AsCuLi2O4 (space group Pmn21, orthorhombic) by r²SCAN -> electron m* (∥ a) 0.39 mₑ, me* along c 0.62 mₑ, electron effective mass along the b axis 0.65 mₑ
Cs4AcPa3O12 (space group Im-3m) by r²SCAN -> Drude plasma energy ħΩ_p 1.72 eV, root-mean-square Fermi velocity 2.25 ×10⁵ m/s, ρ0λ product 41.0 ×10⁻¹⁶ Ω m², transport spin polarization Pt -36 %
magnesium arsenate (space group I-4, tetragonal) by r²SCAN -> effective mass of holes in the a–b plane 5.4 mₑ
Bi2O(SeO4)2 (space group P-1) by r²SCAN -> r2SCAN Eg w/o SOC 3.69 eV
Mg17PdZn11 (space group Cm, monoclinic) by r²SCAN -> mean atomic volume 18 Å3/atom
GaPt2 (space group Fm-3m, cubic) by r²SCAN -> mean atomic volume 16 Å3/atom; vs expt.: GaPt2 (Pmma): volume 14.67 Å³/atom (diffraction)
AgCoS2 (space group R3m, rhombohedral) by r²SCAN -> E_hull 45 meV atom⁻¹, cohesive energy per atom 3.74 eV atom⁻¹, ρ 5.85 g/cm³
Ca10Ge3Pt7 (space group P63/mcm, hexagonal) by r²SCAN -> ratio of absorption cross-section to particle volume for a small sphere suspended in water at wavelengths of 400 to 700 nm 24 μm²/μm³, ratio of absorption cross-section to particle volume for a small sphere suspended in water at wavelengths of 700 to 1350 nm 5.1 μm²/μm³
ErO4Tb (space group Cm, monoclinic) by r²SCAN -> E_form -3.3 eV atom⁻¹
Ba4ZnTiTa2O12 (space group I41/amd) by r²SCAN -> mean atomic volume 13 Å3/atom
F10SbV (space group P-1, triclinic) by r2SCAN+rVV10 -> V–F nearest-neighbor distance 1.68 Å, Sb–F nearest-neighbor distance 1.86 Å
Y2MgPd3 (space group P-3m1) by r²SCAN -> interband part of Im ε(ω) at a photon energy of 0.5 eV 102, interband part of Im ε(ω) at a photon energy of 0.75 eV 50, interband part of Im ε(ω) at a photon energy of 1 eV 30, interband part of Im ε(ω) at a photon energy of 1.25 eV 17, interband part of Im ε(ω) at a photon energy of 1.5 eV 9.7, interband part of Im ε(ω) at a photon energy of 2 eV 4.5
AgCaS3Y (space group C2/m, monoclinic) by r²SCAN -> electric field gradient (EFG) Vzz at silver nuclei -6.99 ×10²¹ V/m², EFG asymmetry (Ag) 0.04, electric field gradient (EFG) Vzz at calcium nuclei 1.08 ×10²¹ V/m², EFG asymmetry (Ca) 0.45, magnitude of e²qQ/h at the Ca site 1.06 MHz, Ca NQR frequency ν_NQR (highest line) 0.223 MHz
F4MoRb (space group P21/c, monoclinic) by r2SCAN+U -> electric field gradient (EFG) Vzz at rubidium nuclei 5.49 ×10²¹ V/m², EFG asymmetry (Rb) 0.96, magnitude of e²qQ/h at the Rb site 17.7 MHz, Rb NQR frequency ν_NQR (highest line) 10.1 MHz, electric field gradient (EFG) Vzz at molybdenum nuclei -10.7 ×10²¹ V/m², EFG asymmetry (Mo) 0.34
Ta3WRu (space group Cmcm) by r²SCAN -> ratio of absorption cross-section to particle volume for a small sphere suspended in water at wavelengths of 400 to 700 nm 8.5 μm²/μm³, ratio of absorption cross-section to particle volume for a small sphere suspended in water at wavelengths of 700 to 1350 nm 3.0 μm²/μm³
ScNbZn6 (space group P4/mmm) by r²SCAN -> C11 154 GPa, C12 74.0 GPa, C13 87.9 GPa, C33 144 GPa, C44 81.0 GPa, C66 82.4 GPa
B2 MgY by r²SCAN -> ratio of absorption cross-section to particle volume for a small sphere suspended in water at wavelengths of 400 to 700 nm 20 μm²/μm³, ratio of absorption cross-section to particle volume for a small sphere suspended in water at wavelengths of 700 to 1350 nm 6.7 μm²/μm³
BaPt2Al3 (space group Cmcm) by r²SCAN -> ε1 at 633 nm -2.6, ε″(633 nm) 17
GeLi2Zn (space group F-43m, cubic) by r²SCAN -> Zn 3d electron count per atom (filled states) 10, occupied Zn 3d band centre relative to the VBM -8.40 eV, Ge 4s electron count per atom (filled states) 1.6, occupied Ge 4s band centre relative to the VBM -9.43 eV, Ge 4p electron count per atom (filled states) 4.3, occupied Ge 4p band centre relative to the VBM -3.43 eV
AgAl2Pd (space group P4/mmm, tetragonal) by r²SCAN -> Pd–Al nearest-neighbor distance 2.64 Å, Ag–Al nearest-neighbor distance 2.76 Å
C10H17Cl5ORuS2 (space group P-1) by r2SCAN+rVV10 shifted to the HSE06 gap -> n∞ 1.79, ε∞ 3.21, real part of the complex refractive index at 589 nm 1.82, long-wavelength birefringence 0.069, birefringence at 589 nm 0.072, νd 34
CsCuCdO2 (space group P2/c) by r²SCAN -> electron m* at 13° relative to [10−1] 0.68 mₑ, electron m* at 11° relative to [101] 0.75 mₑ, electron effective mass along the b axis 1.7 mₑ
Nb3Rh2V3 (space group R32, rhombohedral) by r²SCAN -> Drude plasma energy ħΩ_p 3.59 eV, root-mean-square Fermi velocity 3.73 ×10⁵ m/s, ρ0λ product 14.8 ×10⁻¹⁶ Ω m², lowest free-carrier plasma energy 3.59 eV, max. plasma freq. 3.61 eV, ρ × λ (best axis) 14.8 ×10⁻¹⁶ Ω m²
C7H24NNaO5S2 (space group P-1, triclinic) by r2SCAN+rVV10 -> H 1s electron count per atom (filled states) 0.5, occupied H 1s band centre relative to the VBM -6.07 eV, S 3p electron count per atom (filled states) 4.4, occupied S 3p band centre relative to the VBM -1.71 eV
Pu2F5 (space group Ibam) by r2SCAN+U -> Pu-site μ_spin magnitude (incl. SOC) 4.74 μB
Cs2I6LiNi (space group P-3m1, trigonal) by r2SCAN+U+rVV10 -> E_form -1.0 eV atom⁻¹
B2CIr2Y (space group I4/mmm, tetragonal) by r²SCAN -> C11 349 GPa, C12 194 GPa, C13 188 GPa, C33 339 GPa, C44 39.3 GPa, C66 171 GPa
In3Te6UY2 (space group C2/m, monoclinic) by r2SCAN+rVV10 -> E_form -1.0 eV atom⁻¹
Am6TeO12 (space group R-3) by r²SCAN -> ⟨q_Bader⟩(Am) 2.06 e, ⟨q_Bader⟩(Te) 3.32 e, ⟨q_Bader⟩(O) -1.31 e
Al4O9Sr3 (space group P-1, triclinic) by r²SCAN -> effective hole mass along a direction 29 degrees from the crystallographic b axis 8.3 mₑ, valence-band hole effective mass at an angle of 35° to the reciprocal axis a* 11 mₑ, hole mass 39° off the c-axis 13 mₑ
HgPdS2 (space group C2/c, monoclinic) by r2SCAN+rVV10 -> Hg 5d electron count per atom (filled states) 9.9, occupied Hg 5d band centre relative to the VBM -6.57 eV, Pd 4d electron count per atom (filled states) 8.9, occupied Pd 4d band centre relative to the VBM -2.17 eV, S 3p electron count per atom (filled states) 4.6, occupied S 3p band centre relative to the VBM -2.70 eV
Ni2O6PbTl2 (space group C2/m, monoclinic) by r2SCAN+U -> calculated band gap with SOC 0.00 eV